Simulation summary

Compound, Symmetry, measured, Method, Result
TlBa2SbO6, "P-3m1, No. 164", -, r2SCAN meta-GGA, volume 15.5 Å³/atom
SiC (silicon carbide), "Pbca, No. 61", "SiC (51-layer polytype, R3m): volume 10.34 Å³/atom (diffraction)", DFT (PBE), volume 11.0 Å³/atom
cesium magnesium tin oxide (Cs2MgSn3O8), "R-3m, No. 166", -, r2SCAN meta-GGA, energy of formation -2.01 eV/atom
CaAuSb, P63mc, -, DFT (PBEsol), density 8.37 g/cm³; states at Fermi level 0.03 per eV per atom
ordered Hf1.5Zr1.5N4, "R-3m, No. 166", -, r²SCAN+rVV10, volume 13.3 Å³/atom
potassium beryllium phosphide (K2BeP2), "Pnma, No. 62", -, r²SCAN+rVV10, density 2.19 g/cm³; energy above competing phases 27 meV/atom; cohesive energy 3.12 eV/atom
La2IrPt intermetallic, "P-3m1, No. 164", -, r2SCAN meta-GGA, volume 25.9 Å³/atom
TlCd(NO2)3, "Cm, No. 8", -, r2SCAN meta-GGA, computed least direct gap 2.61 eV